DFT results

monoclinic SnPbSTe (space group No. 8), (010) facet, 6.6 Å film by HSE → VBM depth below vacuum 4.71 eV
rhombohedral Ga2Al2SbAs3 (space group No. 160), (11-20) facet, 10.4 Å film by GGA-PBEsol → VBM depth below vacuum 4.95 eV
monoclinic CsAg3S2 (space group No. 12), (100) facet, 7.3 Å film by GGA-PBEsol → VBM depth below vacuum 4.11 eV
tetragonal rutile SnO2, (100) facet, 12.1 Å film by RPBE+D3 → VBM depth below vacuum 7.87 eV [observed: SnO2 (P42/mnm): ionisation energy 8.6 eV]
orthorhombic Hg2ZnSeTe2 (space group No. 44), (100) facet, 8.8 Å film by HSEsol → VBM depth below vacuum 5.57 eV
rhombohedral MoSe2, sheet, 1 layer by SCAN → VBM depth below vacuum 5.53 eV
monoclinic W2Mo2S7Se (space group No. 6), sheet, 1 layer by PBE+D3(BJ) (remark: doubtful) → VBM depth below vacuum 5.57 eV
Bi2Te3 (space group R-3m), sheet, 2 layers by PBE+D4 → VBM depth below vacuum 4.21 eV [observed: Bi2Te3 (R-3m): ionisation energy 5.3 eV (photoemission threshold)]
Mo2Se2STe, sheet by GGA-PBE (remark: doubtful) → VBM depth below vacuum 4.95 eV
trigonal GaAlAsSb (space group No. 156), (11-20) facet, 6.3 Å film by GGA-PBEsol → VBM depth below vacuum 5.06 eV
cubic MoCoSi (space group No. 216), (110) facet, 7.8 Å film by RPBE → VBM depth below vacuum 4.39 eV
Cd2AsCl (space group P3m1), (11-20) surface, 9.0 Å film by PW91 → VBM depth below vacuum 5.19 eV
tetragonal Zn3STe2 (space group No. 119), (100) facet, 6.3 Å film by DFT-LDA → VBM depth below vacuum 5.23 eV
zinc-blende ZnSe (space group F-43m), (110) surface, 11.8 Å film by revPBE → VBM depth below vacuum 5.49 eV [observed: ionisation energy 6.82 eV ((110) face)]
orthorhombic GeSi3 (space group No. 63), (001) facet, 3.9 Å film, hydrogen-capped by GGA-PBEsol → VBM depth below vacuum 5.07 eV
tetragonal InAl2Sb3 (space group No. 119), (100) facet, 6.7 Å film by r2SCAN+D4 → VBM depth below vacuum 4.98 eV